[PBE] ZnCdS2 [P3m1, no. 156], uniaxially strained by -0.75% along [1-100] (remark: doubtful): static dielectric constant κ = 9.8
[r2SCAN+D3(BJ)-ATM] La2Si2O7 (lanthanum pyrosilicate) [P2_1/m, no. 11], (001) in-plane biaxial strain of +1.5%: static dielectric constant κ = 11.0
[PBEsol] cubic lanthanum(III) oxide [Ia-3, no. 206]: static dielectric constant κ = 17.3 [expt.: La2O3 (Ia-3): static permittivity 17 (film, electrical measurement)]
[PBEsol] Rb4TiSe4 [P-43m]: static dielectric constant κ = 7.7